1. h-BN [P63/mmc]: optB88-vdW theoretical smallest direct gap 3.651 eV [lab value: BN (hexagonal (h-BN), P63/mmc): smallest direct gap 6.45 eV (film, doped, 300 K, photocurrent excitation spectroscopy)]
2. Zr<sub>3</sub>CN<sub>2</sub> [C2/m], ordered, space group C2/m, 56% unlike pairs: PET-OMat-S (machine-learned potential) formation energy -1.56 eV/atom
3. intermetallic MnFe<sub>3</sub>Ni<sub>3</sub>Co [Pmm2], at p = 9 GPa: DFT-PBEsol magnetic moment 1.57 μB/atom
4. Cs<sub>3</sub>BiCl<sub>6</sub> (cesium hexachlorobismuthate(III)) [Fm-3m]: HSE06@PBE theoretical smallest direct gap 4.862 eV
5. intermetallic TiNbMo<sub>2</sub> [Imm2], -0.8% uniaxial strain parallel to [100]: DFT (r2SCAN) longest distance from Ti to its first shell of neighbours 3.188 Å, mean transverse strain 0.246 %
6. TaCo3 [R-3m], +1.5% uniaxial strain along [0001]: DFT-PBEsol density of states within about 0.4 eV of the Fermi level 1.153 states/eV per atom, energy relative to the unstrained cell 3.559 meV/atom, uniaxial stress, positive in tension 6.713 GPa
7. silver copper selenide Ag<sub>2</sub>Cu<sub>3</sub>Se<sub>4</sub> [P-43m], under biaxial strain of +0.8% in the (001) plane: SevenNet-l3i5 (machine-learned potential) energy relative to the unstrained cell 0.183 meV/atom, mean in-plane stress, positive in tension 0.169 GPa
8. Mo2S2SeTe [P3m1]: DFT (LDA) (remark: doubtful: it includes the strain energy of another functional's geometry) formation energy -0.71 eV/atom
9. HfMoO4 [P21]: PET-OMat-S (machine-learned potential) volume 11.5 Å³/atom
10. Be (beryllium) [P6<sub>3</sub>/mmc], under biaxial strain of +1.6% in the (0001) plane: AM05 (remark: doubtful; without LO-TO splitting) highest zone-center phonon 796 cm-1
11. O3-NaScO2 [R-3m], +4.5% biaxial strain in the (0001) plane: hybrid DFT (HSE06) theoretical smallest direct gap 6.200 eV
12. tungsten tin sulfide WSnS<sub>4</sub> [P-6m2]: hybrid DFT (HSE06) theoretical smallest direct gap 1.690 eV
13. RbH<sub>8</sub>ScN<sub>4</sub> [P4/n]: DFT-PBEsol (remark: doubtful) hole mass (harmonic mean over directions) 5.545 m_e
14. intermetallic ScNiBi [F-43m], at the lattice parameters of ScNiSb: WC largest spin moment on one atom 0.000 μB
15. barium silver zirconium telluride BaAg<sub>2</sub>ZrTe<sub>4</sub> [Cmm2], at p = 4 GPa: MACE-MPA-0 (machine-learned potential) (remark: doubtful: it relaxed to a cell whose proportions differ from the given one's by over 8%) lowest optical phonon at the zone centre (negative if imaginary) 30.17 cm⁻¹
16. Hf3TiNb2N6 [P-3m1], +0.75% biaxial strain in the (0001) plane: PET-OMat-S (machine-learned potential) volume 11.2 Å³/atom